Computed values

hexagonal MoW$_3$Se$_8$ [No. 187], biaxially strained by +1% in the (0001) plane, cell otherwise fixed by DFT-PBEsol → direction-averaged hole mass m$_h$ (harmonic mean) 0.825 m₀
rhombohedral AlYO$_3$ [No. 167], (0001) biaxial strain, ε = -0.5% by DFT-PBEsol → total (electronic + ionic) dielectric constant 62.1; vs observed: unstrained AlYO3 (Pnma): static permittivity 15.7 (at 10 GHz)
B1 CeN by MACE-MPA-0 (machine-learned potential) → E$_f$ -1.55 eV/atom; vs observed: formation enthalpy -78.2 kcal/mol (298 K)
cubic TiZrCaSrO$_6$ [No. 216] by DFT-r2SCAN (remark: doubtful: it includes the strain energy of another functional's geometry) → E$_f$ -3.48 eV/atom
PbSn$_3$S$_2$Se$_2$, freestanding sheet, +4.5% in-plane biaxial strain by DFT-HSE06 → calculated smallest direct gap 1.958 eV
monoclinic SrBaTe$_2$O$_6$ [No. 6], (001) biaxial strain, ε = +2% by DFT (LDA) → a-axis lattice constant 4.389 angstrom, unit cell dimension b 5.961 angstrom, cell length c 6.771 angstrom, theoretical density 5.633 g/cm3, mean nearest-neighbor separation 2.042 angstrom, shortest O–neighbor distance in the first coordination shell 1.882 angstrom
fcc CrH$_2$ by MACE-MPA-0 (machine-learned potential) (remark: not the ground state) → K$_0$ 104 GPa
Pt4S3Se4Te [Pm], +2% biaxial strain in the (001) plane by HSE06@PBE → calculated band gap 0.54 eV
trigonal Na$_3$Cl$_2$I [No. 164], (0001) biaxial strain, ε = +1.6% by GW (G0W0 from LDA) → calculated band gap 5.12 eV
wurtzite CdSe [P63mc] by DFT-PBE → cell volume per atom 29.9 Å3/atom; vs observed: volume 28.05 Å³/atom (diffraction)
trigonal Zn$_7$MgS$_6$Se$_2$ [No. 156], (0001) biaxial strain, ε = -3% by r2SCAN+rVV10 → direction-averaged hole mass m$_h$ (harmonic mean) 0.432 m₀
cubic FeSiAs [No. 216] by DFT-PBEsol → cell volume per atom 13.9 Å3/atom
rhombohedral VTiC [No. 160] by MACE-MPA-0 (machine-learned potential) → E$_f$ -0.54 eV/atom
monoclinic PdBi [No. 14] by PET-MAD-S 1.6 (machine-learned potential) → E$_f$ -0.27 eV/atom
monoclinic SnCSi [No. 8] by DFT-PBEsol → theoretical density 5.303 g/cm3, mean nearest-neighbor separation 1.903 angstrom, a-axis lattice constant 11.82 angstrom, unit cell dimension b 3.301 angstrom, cell length c 5.560 angstrom, β (conventional cell) 113.5 deg
Heusler AlCo$_2$V by DFT-PBEsol (remark: without LO-TO splitting) → highest-frequency Γ mode without LO–TO splitting 362 1/cm
InPO4 [Pnma], +2.4% uniaxial strain along [010] by DFT-r2SCAN → cell volume per atom 12.6 Å3/atom; vs observed: unstrained InPO4 (Cmcm): volume 11.75 Å³/atom (diffraction)
monoclinic Bi$_3$AgNa$_2$S$_6$ [No. 12], biaxially strained by +1% in the (001) plane, cell otherwise fixed by DFT-PBE → calculated smallest direct gap 1.404 eV
rhombohedral Sn$_2$CuAu [No. 146], (0001) biaxial strain, ε = +2% by RPBE → electronic DOS in a window of about ±0.4 eV centered on the Fermi energy 0.412 states/eV per atom, elastic strain energy 6.378 meV/atom, ⟨σ$_∥$⟩ (tension positive) 2.032 GPa
TaSbO5 [I4mm] by DFT-PBEsol → cell volume per atom 18.6 Å3/atom
tetragonal PdSrO$_2$ [No. 123] by MACE-MPA-0 (machine-learned potential) → G$_{Hill}$ 47.84 GPa, Hill-averaged Young's modulus 123.1 GPa, elastic stiffness c11 231.9 GPa, elastic stiffness c12 118.7 GPa, elastic stiffness c13 43.77 GPa, elastic stiffness c33 100.5 GPa
orthorhombic PbZrSr$_2$O$_6$ [No. 25] by DFT-PBEsol → E$_f$ -2.53 eV/atom
monoclinic TiZrGe$_2$ [No. 10] by DFT-PBEsol → E$_f$ -0.61 eV/atom
trigonal Al$_3$B$_3$N$_4$As$_2$ [No. 156], in the Al$_3$B$_3$N$_4$P$_2$ lattice by rev-vdW-DF2 → electronic DOS in a window of about ±0.4 eV centered on the Fermi energy 0.126 states/eV per atom